Simulation summary

Crystal, Space group, Case, Method, Remark, Result, lab value
monoclinic Zr33Te31, "Cm, monoclinic", spin-unpolarized, r2SCAN, -, ΔEf -0.94 eV atom⁻¹, -
ZB gallium(III) arsenide, -, -, r2SCAN, -, V/N 22.7 Å³ per atom, volume 22.59 Å³/atom (diffraction)
tetragonal BeGeSb2, "I-42d, tetragonal", -, RPBE, −0.69 eV on another face, DFT-RPBE OH adsorption energy -0.44 eV, -
U2Tc, Fmmm, -, r2SCAN+rVV10, -, V/N 18.2 Å³ per atom, -
layered lithium chromium oxide, "R-3m, rhombohedral", -, r2SCAN+rVV10, -, bulk modulus B 142 GPa, "bulk modulus 161 GPa (powder, 300 K, synchrotron X-ray diffraction in a diamond anvil cell with neon)"
orthorhombic barium orthosilicate, "Pnma, orthorhombic", -, HSE06, -, calculated min. direct gap 6.42 eV; calculated Eg^SOC 6.43 eV, -
cubic In3AlP4, "P-43m, cubic", -, r2SCANh, -, calculated band gap 2.21 eV, "In3AlP4 (alloy, P63mc): band gap 2.05 eV (nanostructure, 300 K, cathodoluminescence)"
SrZnO2, Pnma, -, "the study of doping limits (r2SCAN, against HSE06's band edges)", -, CBM energy minus n-type Fermi-level pinning energy 0.132 eV; p-type doping limit above the VBM 0.34 eV, -
orthorhombic LiRu2B2, "Cmmm, orthorhombic", -, r2SCAN, -, G 111 GPa; modulus of elasticity in tension 274 GPa, -
cubic Sc3MoN4, "Pm-3m, cubic", -, HSE06, -, calculated min. direct gap 0.82 eV; calculated Eg^SOC 0.78 eV; mass density 5.46 g/cm3; ΔE vs. competing phases 34 meV atom⁻¹, -
rhombohedral Sb4Te2S, "R-3m, rhombohedral", -, r2SCAN+rVV10, -, ΔEf -0.12 eV atom⁻¹, -
InI2Br, P1, (001) surface, r2SCAN+rVV10, -, surface energy γ 0.10 J m⁻², -
triclinic BaNpO4(OH)·H2O, "P-1, triclinic", -, r2SCAN+rVV10, -, V/N 12.8 Å³ per atom, -
Zn2TeS, Cm, -, HSE06, -, calculated min. direct gap 2.11 eV; calculated Eg^SOC 1.99 eV, ZnS0.5Te0.5 (alloy): band gap 2.36 eV
Ca2Ag3, Cmce, -, r2SCAN, -, net magnetization 0.00 μB/atom, -
tetragonal ErTiSb, "I4/mmm, tetragonal", -, r2SCAN, -, mean E_vac for a set of vacancies 2.00 eV, -